DFT-HSE06 run on SrGe6N8 (Imm2) finished: theoretical minimum vertical gap between the valence and conduction bands = 4.54 eV, theoretical E_gap with SO coupling = 4.18 eV
DFT-HSE06 run on SnSi2O6 (C2/c) finished: theoretical minimum vertical gap between the valence and conduction bands = 5.31 eV
DFT-HSE06 run on ordered Hg0.5Cd0.5P2 (F222) finished: theoretical minimum vertical gap between the valence and conduction bands = 1.60 eV, theoretical E_gap with SO coupling = 0.69 eV
DFT-HSE06 run on TaNBrCl (C2/m) finished: theoretical minimum vertical gap between the valence and conduction bands = 3.13 eV, theoretical E_gap with SO coupling = 3.00 eV
DFT-HSE06 run on Sr2CaSiO5 (P4/ncc) finished: theoretical minimum vertical gap between the valence and conduction bands = 5.48 eV, theoretical E_gap with SO coupling = 5.47 eV
DFT-HSE06 run on LiGaGe2N4 (I-4) finished: theoretical minimum vertical gap between the valence and conduction bands = 3.84 eV, theoretical E_gap with SO coupling = 3.83 eV, theoretical density = 5.30 g/cm^3, E_compound − E_competing phases = 8 meV atom⁻¹
DFT-HSE06 run on zinc-blende calcium telluride finished: theoretical minimum vertical gap between the valence and conduction bands = 3.91 eV, theoretical E_gap with SO coupling = 3.66 eV; vs measured: CaTe (Fm-3m): optical gap 4.1 eV
DFT-HSE06 run on Na2TiGeO5 (P4/nmm) finished: theoretical minimum vertical gap between the valence and conduction bands = 5.51 eV
r2SCANh run on BaMg6Al6Ti2O20 (R-3) finished: theoretical minimum vertical gap between the valence and conduction bands = 5.15 eV, theoretical E_gap with SO coupling = 5.11 eV, theoretical density = 4.15 g/cm^3, E_compound − E_competing phases = 66 meV atom⁻¹
r2SCAN+rVV10 run on ScSbO4 (I41md) finished: theoretical minimum vertical gap between the valence and conduction bands = 2.02 eV
DFT-HSE06 run on GdLu3O6 (Ia-3) finished: theoretical minimum vertical gap between the valence and conduction bands = 5.31 eV, theoretical E_gap with SO coupling = 5.18 eV
DFT-HSE06 run on Sr2C3 (C2/m) finished: theoretical minimum vertical gap between the valence and conduction bands = 1.71 eV, theoretical E_gap with SO coupling = 1.63 eV
HSEsol run on OsSeS (Pca21) finished: theoretical minimum vertical gap between the valence and conduction bands = 1.12 eV, theoretical E_gap with SO coupling = 0.63 eV, theoretical density = 10.60 g/cm^3, E_compound − E_competing phases = 22 meV atom⁻¹
DFT-HSE06 run on Ba3PbZrS6 (R-3c) finished: theoretical minimum vertical gap between the valence and conduction bands = 2.26 eV
DFT-HSE06 run on CaMgS2 (I41/amd) finished: theoretical minimum vertical gap between the valence and conduction bands = 3.96 eV
DFT-HSE06 run on Li3Zn4In2AlS10 (P1) finished: theoretical minimum vertical gap between the valence and conduction bands = 3.20 eV, theoretical E_gap with SO coupling = 3.18 eV
DFT-HSE06 run on lutetium oxysulfide (Lu2O2S) (P63/mmc) finished: theoretical minimum vertical gap between the valence and conduction bands = 4.04 eV, theoretical E_gap with SO coupling = 3.97 eV; vs measured: Lu2O2S (P-3m1): optical gap 4.48 eV (at an unstated temperature, by diffuse reflectance, on a powder)
r2SCAN+rVV10 run on lanthanum niobate (LaNbO4) (Pnma) finished: theoretical minimum vertical gap between the valence and conduction bands = 3.50 eV; vs measured: LaNbO4 (monoclinic fergusonite, C2/c): band gap 4.35 eV (powder, UV-vis diffuse reflectance)
DFT-HSE06 run on SrCaTi2O6 (R3) finished: theoretical minimum vertical gap between the valence and conduction bands = 4.23 eV, theoretical density = 4.57 g/cm^3, E_compound − E_competing phases = 14 meV atom⁻¹
HSE06+D3 run on InSbSe3 (Pnma) finished: theoretical minimum vertical gap between the valence and conduction bands = 1.69 eV, theoretical E_gap with SO coupling = 1.42 eV, theoretical density = 6.16 g/cm^3, E_compound − E_competing phases = -12 meV atom⁻¹; vs measured: band gap 0.92 eV (optical measurement); InSbSe3 (α, orthorhombic): density 6.07 g/cm³
DFT-HSE06 run on Li2Ge(OH)6 (P-3) finished: theoretical minimum vertical gap between the valence and conduction bands = 6.65 eV
DFT-HSE06 run on Ga2GeTe (P-4m2) finished: theoretical minimum vertical gap between the valence and conduction bands = 1.19 eV
r2SCAN+rVV10 run on Cs6YSb3 (P21/m) finished: theoretical minimum vertical gap between the valence and conduction bands = 0.56 eV
DFT-HSE06 run on yttrium oxyorthogermanate (Y2GeO5) (C2/c) finished: theoretical minimum vertical gap between the valence and conduction bands = 5.87 eV, theoretical E_gap with SO coupling = 5.86 eV
DFT-HSE06 run on PdPt3As5P3 (R3) finished: theoretical minimum vertical gap between the valence and conduction bands = 1.06 eV, theoretical E_gap with SO coupling = 0.37 eV
DFT-HSE06 run on In4B9N13 (P-6m2) finished: theoretical minimum vertical gap between the valence and conduction bands = 1.08 eV, theoretical E_gap with SO coupling = 0.90 eV
DFT-HSE06 run on YMg3N3 (P-31m) finished: theoretical minimum vertical gap between the valence and conduction bands = 3.04 eV, theoretical E_gap with SO coupling = 2.78 eV
r2SCAN+U run on Gd3Cu2Al3O12 (Ia-3d) finished: theoretical minimum vertical gap between the valence and conduction bands = 1.56 eV
DFT-HSE06 run on PbTiSnO6 (P21/c) finished: theoretical minimum vertical gap between the valence and conduction bands = 2.97 eV
DFT-HSE06 run on Ac2MgHfSe6 (P21/c) finished: theoretical minimum vertical gap between the valence and conduction bands = 2.53 eV
HSEsol run on KY2AuO4 (P-3m1) finished: theoretical minimum vertical gap between the valence and conduction bands = 3.63 eV, theoretical density = 6.28 g/cm^3, E_compound − E_competing phases = 48 meV atom⁻¹
DFT-HSE06 run on Hf3O5F2 (P-1) finished: theoretical minimum vertical gap between the valence and conduction bands = 6.52 eV